compound  symmetry  case  measured  method  remark  result
MoPdGe  No. 129  -  -  DFT-r2SCAN  -  lattice constant a 3.777 Å; lattice constant c 6.680 Å; density 9.585 g/cm³; mean distance to the nearest neighbour 2.586 Å
LiC  Immm  -  volume 11.99 Å³/atom (diffraction)  DFT-PBE  -  volume 12.0 Å³/atom
AlB4Sb5  No. 160  -  -  PET-MAD-S 1.6 (machine-learned potential)  -  elastic constant C44 51.25 GPa
TiNiGe2  No. 31  (001) plane strained biaxially by -0.75%  -  DFT-r2SCAN  -  volume 14.6 Å³/atom
ScGaN2  P4/mmm  +1.6% uniaxial strain along [110]  -  PET-MAD-S 1.6+D3(BJ) (machine-learned potential)  -  volume 10.5 Å³/atom
InSr2NbO6  P4/mmm  -  -  SevenNet-0 (machine-learned potential)  -  formation energy -2.52 eV/atom
WIr3O8  C2/m  -  -  PET-MAD-S 1.6 (machine-learned potential)  -  volume 10.9 Å³/atom
Ge4S2SeTe  No. 6  biaxially strained by +2% in the (001) plane, cell otherwise fixed  -  rev-vdW-DF2  -  mean electron effective mass 0.18 m_e
VSnS4  No. 156  (0001) plane strained biaxially by -2.25%  -  LDA (VWN)  -  net magnetic moment 0.15 μB/atom
Ba2CaMoO6  Fm-3m  -  -  DFT-PBEsol  -  shear modulus (Hill average) 67.13 GPa; Young's modulus (Hill average) 170.3 GPa; elastic constant C11 241.4 GPa; elastic constant C12 63.20 GPa; elastic constant C44 55.49 GPa
ordered Sn0.5Ge0.5O2  No. 65  uniaxially strained by +2.4% along [010]  -  DFT-PBEsol  -  energy relative to the unstrained cell 7.003 meV/atom; uniaxial stress, positive in tension 8.703 GPa
ordered Sn0.25Si0.75O2  No. 115  -  -  revPBE+D3  doubtful: it includes the strain energy of another functional's geometry  formation energy -1.99 eV/atom
CaBaZr2O6  P4mm  -  -  DFT-PBE  -  formation energy -3.23 eV/atom
dimanganese arsenide  No. 129  spin-restricted  -  DFT-PBE  -  density of states within about 0.2 eV of the Fermi level 1.132 states/eV per atom
SnSi5  P3m1  -  -  PET-OMat-S (machine-learned potential)  -  volume 22.7 Å³/atom
InGa2P3  No. 156  -  -  PET-OMAD-S+D3(BJ) (machine-learned potential)  -  volume 21.2 Å³/atom
NbNiSi  F-43m  -  -  DFT-PBEsol  doubtful  density of states within about 0.4 eV of the Fermi level 0.851 states/eV per atom
In3SbP2  I-4m2  -0.5% biaxial strain in the (110) plane  -  LDA+SOC  -  volume 27.4 Å³/atom
In3GaSb4  R3m  +0.75% uniaxial strain along [0001]  -  PET-MAD-S 1.6 (machine-learned potential)  -  energy relative to the unstrained cell 0.410 meV/atom; uniaxial stress, positive in tension 0.541 GPa
SnSi6Ge7  No. 146  -  -  GFN1-xTB (tight binding)  -  volume 23.6 Å³/atom
Li2SrNb2O7  No. 63  uniaxially strained by -1% along [010]  Li2SrNb2O7 (Cmcm): a = 18.007, b = 5.598, c = 5.592 Å (diffraction, on the paper's own axes)  DFT-PBEsol  -  lattice constant a 18.02 Å; lattice constant b 5.529 Å; lattice constant c 5.591 Å; density 4.761 g/cm³; mean distance to the nearest neighbour 1.998 Å; shortest distance from Nb to its first shell of neighbours 1.861 Å
silver bismuth sulfide  No. 166  -  AgBiS2 (phase not stated): band gap 0.9 eV (reflectivity)  PBE0  -  calculated band gap 1.53 eV
ordered In0.75Ga0.25Se  No. 156  -  -  DFT (LDA)  doubtful: the gap is so narrow that the bands may be inverted  hole mass (harmonic mean over directions) 0.088 m_e
Ga2InN3  No. 146  uniaxially strained by +0.8% along [0001]  -  PET-OMat-S (machine-learned potential)  -  volume 13.2 Å³/atom
thallium hexafluoroarsenate  No. 148  -  -  DFT (LDA)  -  mean electron effective mass 1.18 m_e
AgPO2  P4mm  at 1.5 GPa  -  DFT-PBEsol  -  density of states within about 0.2 eV of the Fermi level 0.107 states/eV per atom
CaGaSnH  No. 156  -  -  DFT-PBE  doubtful: the gap is so narrow that the bands may be inverted  mean electron effective mass 0.19 m_e
MoSSe  -  nanosheet  -  GLLB-SC  -  calculated smallest direct gap 2.153 eV
ordered W0.5Mo0.5O3  No. 6  -  -  rev-vdW-DF2  -  lattice constant a 3.842 Å; lattice constant b 3.740 Å; lattice constant c 7.292 Å; density 6.128 g/cm³; mean distance to the nearest neighbour 1.788 Å; β of the conventional cell 103.6 °
Ga4P2AsSb  No. 111  -  -  MACE-MPA-0+D3(BJ) (machine-learned potential)  -  formation energy -0.28 eV/atom
indium(I) iodide  No. 63  under an applied pressure of 6 GPa  -  DFT-PBE  -  calculated smallest direct gap 0.658 eV
ordered PbSe0.125Te0.875  No. 12  +1.6% [010] uniaxial strain, lateral dimensions fixed  -  GFN1-xTB (tight binding)  -  energy relative to the unstrained cell 3.884 meV/atom; uniaxial stress, positive in tension 2.574 GPa